{"compound": "TaNb2W2Ru", "space_group": "Cmmm", "method": "r2SCAN", "density [g/cm³]": 14.07, "mean distance to the nearest neighbour [Å]": 2.733, "lattice constant a [Å]": 3.208, "lattice constant b [Å]": 4.585, "lattice constant c [Å]": 13.40, "mean distance from the Ru site to its 8 nearest neighbours [Å]": 2.741}
{"compound": "CdInBiTe", "space_group": "R3m", "method": "PBEsol", "elastic constant C44 [GPa]": 12.63, "Poisson's ratio (Hill average)": 0.330, "longitudinal speed of sound in a polycrystal [km/s]": 2.962, "transverse speed of sound in a polycrystal [km/s]": 1.492, "elastic Debye temperature [K]": 150.7}
{"compound": "RbSnH", "space_group": "Ama2", "method": "AFQMC", "cohesive energy [eV/atom]": 2.425}
{"compound": "Co2RhNi3Zn6", "space_group": "Immm", "method": "MACE-MPA-0 (machine-learned potential)", "volume [Å³/atom]": 12.5}
{"compound": "Mg3La", "space_group": "P63/mmc", "method": "vdW-DF-cx", "volume [Å³/atom]": 27.0, "measured": "Mg3La (Fm-3m): volume 26.16 Å³/atom (diffraction)"}
{"compound": "Sc4Zr2ZnGaC2", "space_group": "I4/mmm", "method": "PBEsol", "remark": "doubtful: the cell and its end members may not have kept one structure", "energy of mixing from Sc2ZrGaC and Sc2ZrZnC in the P4/mmm structure [meV/atom]": -12.22}
{"compound": "InGa2BAs4", "space_group": "R3m", "system": "-0.8% biaxial strain in the (0001) plane", "method": "PBEsol", "remark": "without LO-TO splitting", "highest zone-center phonon frequency [cm-1]": 614}
{"compound": "Mn3FeNi2", "space_group": "P4/mmm", "system": "-1.5% biaxial strain in the (110) plane", "method": "PBEsol", "volume [Å³/atom]": 11.2}
{"compound": "half-Heusler TiIrSb", "space_group": "F-43m", "method": "PET-OMAD-S (machine-learned potential)", "bulk modulus [GPa]": 178}
{"compound": "TaCuZn2", "space_group": "P4mm", "method": "r2SCAN", "density of states within about 0.2 eV of the Fermi level [states/eV per atom]": 0.382, "mean Fermi velocity [10⁵ m/s]": 6.846, "Drude plasma energy (mean over directions) [eV]": 6.196, "Drude plasma energy (in the basal plane) [eV]": 6.702, "Drude plasma energy (along c) [eV]": 5.033, "resistivity times mean free path, ρλ (mean over directions) [10⁻¹⁶ Ω m²]": 9.950}
{"compound": "MgIn2GeO6", "space_group": "R3", "method": "SevenNet-0+D3(BJ) (machine-learned potential)", "lowest optical phonon at the zone centre (negative if imaginary) [cm⁻¹]": 134.9}
{"compound": "Cu2ZnIn2Se4S", "space_group": "Cm", "method": "PBEsol+D3(BJ)", "remark": "doubtful: it includes the strain energy of another functional's geometry", "formation energy [eV/atom]": -0.42}
{"compound": "Li3NbO4", "space_group": "I4/mmm", "system": "at 1.5 GPa", "method": "PBEsol", "lowest optical phonon at the zone centre (negative if imaginary) [cm⁻¹]": -101.7}
{"compound": "LuCuSn", "space_group": "P63/mmc", "method": "HSE06", "formation energy [eV/atom]": -0.59}
{"compound": "CuAuSn", "space_group": "I4/mmm", "method": "HSE06", "formation energy [eV/atom]": -0.11}
{"compound": "CuI", "space_group": "F-43m", "system": "on the lattice of CuAt", "method": "r2SCAN", "remark": "without LO-TO splitting", "highest zone-center phonon frequency [cm-1]": 89, "measured": "unstrained CuI (F-43m): highest zone-centre phonon 126 cm⁻¹ (300 K, inelastic neutron scattering)"}
{"compound": "ScPtNiIn", "space_group": "I-4m2", "method": "r2SCAN+rVV10", "density of states within about 0.4 eV of the Fermi level [states/eV per atom]": 0.552}
{"compound": "BeCdHgS3", "space_group": "Cm", "method": "PBEsol", "transverse speed of sound in a polycrystal [km/s]": 2.142, "elastic Debye temperature [K]": 260.5}
{"compound": "KSr2O6I", "space_group": "R-3", "method": "r2SCAN+D3(BJ)", "remark": "doubtful: it includes the strain energy of another functional's geometry", "formation energy [eV/atom]": -2.01}
{"compound": "K2TiRuC6", "space_group": "Fm-3m", "method": "PBEsol+DMFT", "largest lasting moment of a d shell in the paramagnet [μB]": 0.024, "largest instantaneous moment of a d shell [μB]": 1.540, "mass enhancement of the quasiparticles": 1.005}
{"compound": "In2Ga2PSb3", "space_group": "P3m1", "system": "-0.8% uniaxial strain along [0001]", "method": "r2SCAN+rVV10", "volume [Å³/atom]": 29.2}
{"compound": "rhombohedral BaTiO3", "method": "r2SCAN", "volume [Å³/atom]": 13.0, "measured": "volume 12.85 Å³/atom (diffraction)"}
{"compound": "ZrPtSi", "space_group": "F-43m", "method": "r2SCAN", "remark": "without LO-TO splitting", "highest zone-center phonon frequency [cm-1]": 264}
{"compound": "In4AlAs3Sb2", "space_group": "R3m", "system": "+1.5% biaxial strain in the (0001) plane, other dimensions held", "method": "HSE06", "computed band gap [eV]": 0.00}
{"compound": "Ti4Cr", "space_group": "I4/m", "system": "on the lattice of V4Cr", "method": "r2SCAN", "remark": "without LO-TO splitting", "highest zone-center phonon frequency [cm-1]": 348}
{"compound": "Cu2InGaS4", "space_group": "I-42m", "method": "r2SCAN", "volume [Å³/atom]": 19.8}
{"compound": "Sc3In2YN6", "space_group": "P2/m", "method": "PBEsol", "remark": "doubtful", "hole mass (harmonic mean over directions) [m_e]": 0.659}
{"compound": "cubic double perovskite Sr2AlTaO6", "system": "+2.4% uniaxial strain along [001]", "method": "ωB97X", "computed band gap [eV]": 10.31}
{"compound": "orthorhombic Ba2In2O5", "system": "+2% biaxial strain in the (001) plane", "method": "MS-B86bl", "volume [Å³/atom]": 17.9, "measured": "unstrained Ba2In2O5 (Ima2): volume 16.97 Å³/atom (diffraction)"}
{"compound": "Mg2Cd2ZnSe5", "space_group": "Imm2", "method": "HSE06", "mean electron effective mass [m_e]": 0.16}
{"compound": "SnSi3", "space_group": "P-6m2", "method": "PBEsol", "elastic Debye temperature [K]": 382.5}
{"compound": "KLa2NbO6", "space_group": "C2/m", "system": "+1% biaxial strain in the (001) plane", "method": "HSE06", "remark": "without LO-TO splitting", "highest zone-center phonon frequency [cm-1]": 809}